Calculated properties

SnSi7C8 (space group P3m1) | r2SCAN+SOC (remark: doubtful: it includes the strain energy of another functional's geometry) | enthalpy of formation -0.1 eV/atom
alpha-PbCsBr3 | DFT (LDA) (remark: doubtful: it includes the strain energy of another functional's geometry) | enthalpy of formation -1.5 eV/atom
Cs2LiAlI6 (cesium lithium aluminum iodide) (space group P4/mmm, no. 123) | PET-OMAD-S (machine-learned potential) | enthalpy of formation -1.2 eV/atom
Sc2Ti2O7 (scandium titanium oxide) (space group Fd-3m, no. 227) | MACE-MPA-0 (machine-learned potential) | enthalpy of formation -3.3 eV/atom
Li2MnF6 (lithium manganese fluoride) (space group P-31c, no. 163) | DFT (r2SCAN) (remark: doubtful: it includes the strain energy of another functional's geometry) | enthalpy of formation -2.9 eV/atom
MoAg intermetallic (space group P4/nmm, no. 129) | MACE-MPA-0 (machine-learned potential) | enthalpy of formation 0.4 eV/atom
Ta5NbC6 (space group Cmmm) | MACE-MPA-0 (machine-learned potential) | enthalpy of formation -0.6 eV/atom
ZrTi2NbN4 (zirconium titanium niobium nitride) (space group P2/m, no. 10) | DFT (PBEsol) | enthalpy of formation -1.8 eV/atom
ZrTaSi2 (zirconium tantalum silicide) (space group Pmc21, no. 26) | DFT (PBE) (remark: doubtful: it includes the strain energy of another functional's geometry) | enthalpy of formation -0.7 eV/atom
Sc6Co7Al16 intermetallic (space group Fm-3m, no. 225) | DFT (PBE) | enthalpy of formation -0.6 eV/atom
Si2GeSn (space group P-4m2, no. 115) | DFT (LDA) | enthalpy of formation 0.1 eV/atom
ZrW2N3 (zirconium tungsten nitride) (space group P-3m1, no. 164) | DFT (PBE) | enthalpy of formation -0.4 eV/atom
Ta2CoCu intermetallic (space group Amm2, no. 38) | PET-OMat-S (machine-learned potential) (remark: doubtful: it relaxed to a cell whose proportions differ from the given one's by over 8%) | enthalpy of formation 0.0 eV/atom
W6PtAg intermetallic (space group Pm-3, no. 200) | LAK (remark: doubtful: it includes the strain energy of another functional's geometry) | enthalpy of formation 0.4 eV/atom
TaPF (space group Cmmm, no. 65) | DFT (PBEsol) | enthalpy of formation -1.0 eV/atom
Mn3Cu2O5 (manganese copper oxide) (space group R-3m, no. 166) | DFT (LDA) (remark: doubtful: it includes the strain energy of another functional's geometry) | enthalpy of formation -1.2 eV/atom
Heusler FeCo2Ge (space group Fm-3m, no. 225) | SevenNet-l3i5 (machine-learned potential) | enthalpy of formation -0.2 eV/atom [experiment: formation enthalpy = -46.39 kJ/mol (powder, 298 K, high-temperature direct synthesis calorimetry)]
Ag2PbHfS4 (silver lead hafnium sulfide) (space group C2/m, no. 12) | PET-OMat-S (machine-learned potential) | enthalpy of formation -0.7 eV/atom
MgSnO2 (space group P4mm) | PBE+D3 (remark: doubtful: it includes the strain energy of another functional's geometry) | enthalpy of formation -1.8 eV/atom
NbAs (niobium arsenide) (space group Fm-3m, no. 225) | DFT (PBE) (remark: doubtful: it includes the strain energy of another functional's geometry) | enthalpy of formation -0.2 eV/atom
Ge2In2O5 (space group P-3m1, no. 164) | SevenNet-0 (machine-learned potential) (remark: doubtful: it includes the strain energy of another functional's geometry) | enthalpy of formation -1.0 eV/atom
Fe4Co5Ni intermetallic (space group Cmmm, no. 65) | SevenNet-0 (machine-learned potential) (remark: doubtful: it relaxed to a cell whose proportions differ from the given one's by over 8%) | enthalpy of formation 0.0 eV/atom
Sb8Se3Te (space group P3m1, no. 156) | DFT (PBE) (remark: doubtful: it includes the strain energy of another functional's geometry) | enthalpy of formation -0.1 eV/atom
Pt2Pd3Ge2V3 (space group P3m1, no. 156) | WC (remark: doubtful: it includes the strain energy of another functional's geometry) | enthalpy of formation 0.1 eV/atom